We ran PBEsol on NaZnP (sodium zinc phosphide) (P4/nmm, #129) (+1.5% axial strain in the [001] direction) and found that its mean transverse strain is -0.264 %.

When In3Al2GaP3As3 (Cm, #8) (under uniaxial strain of -3% in the [001] direction, other dimensions fixed) is calculated with HSE06@PBE, the calculated band gap is 1.91 eV.

When InAlS3 (indium aluminum sulfide) (R32, #155) is calculated with LDA, the lowest optical phonon at the zone centre (negative if imaginary) is 87.88 cm⁻¹.

We ran PBEsol on a sheet of HfSeTe (+1.5% biaxial strain in its plane) and found that its density of states within about 0.2 eV of the Fermi level is 0.183 states/eV per atom, its energy relative to the unstrained cell is 3.963 meV/atom and its mean in-plane stress, positive in tension is 1.060 N/m.

When galena (PbS) (Fm-3m) is calculated with rev-vdW-DF2, the calculated smallest direct gap is 0.412 eV. Measurements on it find a smallest direct gap of 0.41 eV (rocksalt, 300 K).

We ran HSE06@PBE on MgZn3O4 (magnesium zinc oxide) (Pmm2, #25) ((001) in-plane biaxial strain of +1.5%, no out-of-plane cell relaxation) and found that its calculated band gap is 2.81 eV. When MgZn3O4 (alloy, P63mc) is measured, the band gap is 3.83 eV (film, optical absorption).

When W3Re intermetallic (Immm, #71) (+3% axial strain in the [001] direction) is calculated with r2SCAN, the volume is 15.9 Å³/atom.

We ran rev-vdW-DF2 on a sheet of GeSc2Se4 (remark: doubtful: the gap is so narrow that the bands may be crossed or inverted) and found that its calculated smallest direct gap is 0.652 eV.

We ran PBE on In2SbAs (P-4m2, #115) (P-4m2 site ordering, fraction of unlike pairs = 67%) and found that its lattice constant a is 4.535 Å, its lattice constant c is 12.83 Å, its density is 5.366 g/cm³ and its mean distance to the nearest neighbour is 2.748 Å.

When Mg3Cd2Zn3O8 (magnesium cadmium zinc oxide) (P3m1, #156) (under uniaxial strain of +3% in the [1-100] direction, other dimensions fixed) is calculated with PBE, the electron effective mass is 0.19 m_e.

When HfGeSi4N8 (Pm) (+2.25% uniaxial strain along [010]) is calculated with GFN1-xTB (tight binding), the energy relative to the unstrained cell is 5.022 meV/atom and the uniaxial stress, positive in tension is 5.729 GPa.

When Bi2RuAlO6 (Fm-3m) (at 8 GPa) is calculated with PET-OMat-S (machine-learned potential), the volume is 11.2 Å³/atom.

We ran PBEsol on Ga3AlN4 (Pm) (at 10 GPa) (remark: doubtful) and found that its hole mass (harmonic mean over directions) is 0.610 m_e.

We ran r2SCAN on HfGe3Si2N8 (Pm) and found that its calculated band gap is 2.91 eV.

When In2Fe2CSe (P4mm, #99) ((001) plane strained biaxially by +1.6%) is calculated with LDA, the density of states within about 0.2 eV of the Fermi level is 0.546 states/eV per atom.

We ran r2SCAN on BaCaZr2O6 (Amm2) (on the lattice of BaSrZr2O6) and found that its calculated band gap is 3.89 eV.

When Ga3Te4 (Fd-3m) is calculated with MACE-MPA-0 (machine-learned potential), the volume is 29.3 Å³/atom.

We ran r2SCAN on cubic KCdF3 (remark: doubtful) and found that its hole mass (harmonic mean over directions) is 1.008 m_e.

When AgAlO2 (silver aluminum oxide) (P3m1, #156) (constrained to the AgGaO2 lattice) is calculated with LDA, the calculated band gap is 0.00 eV. Experimentally, unstrained AgAlO2 (Pna21) has a band gap of 2.95 eV (powder).

We ran r2SCAN on YAlO3 (yttrium aluminum oxide) (R-3c, #167) (R-3c before relaxation) and found that its calculated smallest direct gap is 5.839 eV.

We ran SevenNet-0+D3(BJ) (machine-learned potential) on Ga8Se7S (P3m1, #156) and found that its volume is 24.4 Å³/atom.

We ran PBE on Sc3Ni9Ga4 intermetallic (Pm-3m, #221) and found that its formation energy is -0.49 eV/atom.

When GaSe (P-6m2) is calculated with PET-OMAD-S+D3(BJ) (machine-learned potential), the formation energy is -0.52 eV/atom. Experiment gives it a formation enthalpy of -159 kJ/mol, or -0.824 eV/atom (298 K).

We ran PBEsol on FeZrO3 (iron zirconium oxide) (R-3, #148) (remark: not the ground state) and found that its largest spin moment on one atom is 3.528 μB.